Computed values

Mg3HgS4 in P-43m, at 3 GPa | r2SCAN+D4 | volume 22.1 Å³ per atom
CoNi₂Ru in I4/mmm | PBEsol | transverse speed of sound in a polycrystal 3.550 km/s | elastic Debye temperature 529.9 K
Se₃Sr₂ in I4₁md, external pressure of 4 GPa | HSE06 (remark: without LO-TO splitting) | top optical phonon 274 cm⁻¹
Hf₃MoN₆W₂ in R32 | r2SCAN | energy of formation -0.92 eV per atom
FeGa₃IrTi₃ in P6̄ | SevenNet-l3i5 (machine-learned potential) | energy of formation -0.61 eV per atom
argutite (germanium dioxide), under +1.5% shear between [001] and [100] | DD-r2SCANH | theoretical band gap 4.69 eV [expt.: unstrained GeO2 (rutile, P42/mnm): band gap 4.6 eV (single crystal, spectroscopic ellipsometry)]
AuCu₂In₃Ni₃Pd₃ in P1̄ | SevenNet-0 (machine-learned potential) (remark: doubtful: it relaxed to a cell whose proportions differ from the given one's by over 8%) | bulk modulus 140 GPa
MoPt2-type Pt₂W, uniaxial strain ∥ [100]: -2.25%, transverse dimensions constant | r2SCAN+SOC | density of states within about 0.2 eV of the Fermi level 0.514 states/eV per atom | mean Fermi velocity 5.802 10⁵ m/s | energy relative to the unstrained cell 13.47 meV/atom | uniaxial stress, positive in tension -13.38 GPa
barium trisulfide in P4̄2₁m, +1.5% (001) biaxial strain | TPSS | theoretical band gap 1.61 eV [expt.: BaS3 (P-421m): band gap 2.51 eV (nanostructure, diffuse reflectance)]
CGeV₂ in P6₃/mmc, external pressure of 3 GPa | r2SCAN | resistivity from phonons at 300 K (in the basal plane) 26.82 μΩ cm | resistivity from phonons at 300 K (along c) 27.88 μΩ cm | electron-phonon coupling constant λ 0.464 | electrons' mean free path at 300 K 4.849 nm [expt.: CGeV2 (P63/mmc) at ambient pressure: resistivity 36 μΩ cm (300 K)]
CaGeNiSi₂ in I4mm | SCAN (remark: doubtful: it includes the strain energy of another functional's geometry) | energy of formation -0.48 eV per atom
GeLi₂S₂Se₂Th in P2/m | revTPSS | hole mass (harmonic mean over directions) 0.342 m_e
BaHN in I4mm | r2SCAN | static permittivity 17.9
HgSe₂Zn in I4̄2d, external pressure of 4.5 GPa | HISS | volume 24.0 Å³ per atom
CuNa₂O₂Rb in I4/mmm | PBEsol (remark: without LO-TO splitting) | top optical phonon 625 cm⁻¹
ClCuO₂Sr₂ in R3̄m | optB88-vdW | volume 21.2 Å³ per atom [expt.: ClCuO2Sr2 (P3121): volume 21.34 Å³/atom (diffraction)]